Within r2SCAN+rVV10 shifted to the HSE06 gap, Bi2CuInSe5 [Cmc21] is found to have a refractive index at long wavelengths of 3.71, an electronic permittivity of 13.8, a refractive index at 589 nm of 4.77, a birefringence at long wavelengths of 0.206, a birefringence at 589 nm of 0.332 and an onset of direct absorption at 1 per μm of 1.37 eV.
Within r2SCAN+rVV10, AlAsS$_3$ [C2/m, No. 12] is found to have an electron density of states mass of 1.4 m_e, an effective density of conduction states at 300 K of 4.4e+19 per cm³, a distance to the next conduction band of 0.06 eV, a hole mass of 1.1 m_e, a hole density of states mass of 4.7 m_e and an effective density of valence states at 300 K of 2.6e+20 per cm³.
Within DFT (r2SCAN), ScVFe$_2$ [P4/mmm, No. 123] is found to have an energy of formation of 0.0 eV/atom.
Sr$_2$Sb$_2$O$_5$ [Pnma, No. 62] was studied in DFT (r2SCAN), where its elastic constant (C11) equals 61.4 GPa, its elastic constant (C12) equals 29.8 GPa, its elastic constant (C13) equals 16.4 GPa, its elastic constant (C22) equals 141 GPa, its elastic constant (C23) equals 43.5 GPa and its elastic constant (C33) equals 97.3 GPa.
Within DFT (r2SCAN), Ag4InAl2 [P3m1] is found to have a permittivity at 633 nm (ε1) of -20 and a permittivity at 633 nm (ε2) of 26.
Cs$_3$LaF$_6$ [C2/m, No. 12] was studied in DFT (r2SCAN), where its energy above hull equals 30 meV/atom, its cohesive energy equals 4.64 eV/atom and its density equals 4.23 g/cm³.
When HfZrTiNb (bcc solid solution, Im-3m) is measured, the bulk modulus is 88.3 GPa (synchrotron XRD in diamond anvil cell). Within DFT (r2SCAN), HfZrTiNb [P4mm, No. 99] is found to have a shear modulus of 37.9 GPa, a Young's modulus of 102 GPa, a Poisson ratio of 0.35, a density of 8.39 g/cm³, a hydrostatic bulk modulus of 112 GPa and a universal anisotropy index of 0.19.
CaRh$_2$O$_4$ [Pnma, No. 62] was studied in DFT (r2SCAN), where its bulk over shear modulus equals 2.32, its longitudinal sound speed equals 6.87 km/s, its transverse sound speed equals 3.59 km/s, its mean sound speed equals 4.02 km/s, its Debye temperature equals 541 K and its minimum lattice thermal conductivity equals 1.6 W/(m K).
Within DFT (r2SCAN), Au2Zn4Sn [P42/mnm] is found to have a reflectance (450 nm) of 75 %, a reflectance (550 nm) of 77 %, a reflectance (633 nm) of 78 % and a reflectance (650 nm) of 78 %.
Within DFT (r2SCAN), CaLa$_3$Zn$_2$ [Pmc2$_1$, No. 26] is found to have a net moment of 0.0 μB/atom.
Within r2SCAN+rVV10 shifted to the HSE06 gap, C$_{10}$H$_{26}$Cl$_2$N$_6$NiO$_8$ [P-1, No. 2] is found to have a refractive index at 589 nm (at 31° from b) of 1.53, a refractive index at 589 nm (at 35° from c) of 1.70 and a refractive index at 589 nm (at 17° from a) of 1.82.
Within DFT (r2SCAN), Cs$_3$Ir$_2$H$_9$ [P6$_3$/mmc, No. 194] is found to have a nearest neighbours (Ir–H) of 1.61 Å and a nearest neighbours (Cs–H) of 3.14 Å.